DFT results

W3TaGe2Si6 (space group C2/m) by PBE → formation energy -0.24 eV/atom
Cu (space group Fm-3m) by MACE-MPA-0 (machine-learned potential) → volume 12.1 Å³/atom; vs measured: volume = 11.50 Å³/atom (diffraction)
AuInSe2 (space group P3m1) by PET-MAD-S 1.6 (machine-learned potential) → formation energy -0.33 eV/atom
MnFePtNi9 (space group P4mm), -1% biaxial strain in the (110) plane by SevenNet-0 (machine-learned potential) → volume 11.3 Å³/atom
GdB6 (space group Pm-3m) by LDA → net magnetic moment 0.96 μB/atom
ordered W0.25Mo0.75Te2 (space group Imm2) by r2SCAN+rVV10 (remark: doubtful) → hole mass (harmonic mean over directions) 1.363 m_e
cadmium diarsenide (space group I4122), +1% biaxial strain in the (001) plane by PBEsol → calculated band gap 0.21 eV; vs measured: unstrained CdAs2 (I4122): band gap = 1.0 eV (approximate value, crystalline)
Mn2Ta2O7 (space group Fd-3m), spins ferromagnetic by PBE → net magnetic moment 0.91 μB/atom
copper indium diselenide, atomically thin sheet, on the lattice of CuInTe2 by PBE → ionization energy 5.27 eV
tetragonal TlS (space group I4/mcm), at 8 GPa by mBJ (remark: doubtful: so small a gap may close between the k-points) → calculated band gap 0.08 eV; vs measured: TlS (I4/mcm) at ambient pressure: band gap = 0.9 eV
SiO2 (space group P6222), -3.6% uniaxial strain along [1-100], other dimensions held by PW91 → calculated smallest direct gap 6.131 eV; vs measured: unstrained SiO2 (P42/mnm): optical gap = 8.75 eV (single crystal, 290 K, optical absorption threshold)
NiPd3 (space group Pm-3m) by SevenNet-0 (machine-learned potential) (remark: without LO-TO splitting) → highest zone-center phonon frequency 197 cm-1
Ga4AlN5 (space group I-4m2) by PET-MAD-S 1.6 (machine-learned potential) → volume 11.2 Å³/atom
tin monoxide, atomically thin sheet, -0.5% uniaxial strain along a shortest lattice vector by PBEsol → ionization energy 5.51 eV
lithium ditungstate (space group P-1) by HSE06@PBE → calculated smallest direct gap 5.442 eV; vs measured: optical gap = 4.03 eV (powder, absorption onset in UV-Vis diffuse reflectance)
InScN2 (space group P-4m2), on the lattice of GaScN2 by LDA → mean electronic relative permittivity 6.554
magnesium plumbide (space group Fm-3m), -1.5% biaxial strain in the (001) plane by PBEsol (remark: doubtful: the k-mesh, or the interpolation on it, may be too coarse) → density of states within about 0.2 eV of the Fermi level 0.106 states/eV per atom
HfWSi (space group P3m1) by r²SCAN → elastic constant C13 143.8 GPa, elastic constant C33 263.2 GPa, elastic constant C44 90.12 GPa, Poisson's ratio (Hill average) 0.404, longitudinal speed of sound in a polycrystal 4.141 km/s, transverse speed of sound in a polycrystal 1.665 km/s
Co3Te4 (space group Fd-3m) by PBEsol → net magnetic moment 0.00 μB/atom
2H-silicon carbide, started as wurtzite by LDA (remark: doubtful: it includes the strain energy of another functional's geometry) → formation energy -0.29 eV/atom; vs measured: SiC (phase not stated): formation enthalpy = -65.3 kJ/mol (298 K, marked uncertain)
MgZnPI, atomically thin sheet, +3% uniaxial strain in its plane, at right angles to a shortest lattice vector, other dimensions held by LDA (remark: without LO-TO splitting) → highest zone-center phonon frequency 434 cm-1
germanium nitride (space group I-43d) by PBE+D3(BJ) → volume 11.5 Å³/atom
TaWMoP3 (space group Cm), -3% biaxial strain in the (100) plane by PBE → volume 14.4 Å³/atom
ScCrGa2 (space group P4/mmm) by MACE-MPA-0 (machine-learned potential) (remark: not the ground state) → shear modulus (Hill average) 40.35 GPa, Young's modulus (Hill average) 102.7 GPa, Poisson's ratio (Hill average) 0.272, longitudinal speed of sound in a polycrystal 4.667 km/s, transverse speed of sound in a polycrystal 2.611 km/s, elastic Debye temperature 339.3 K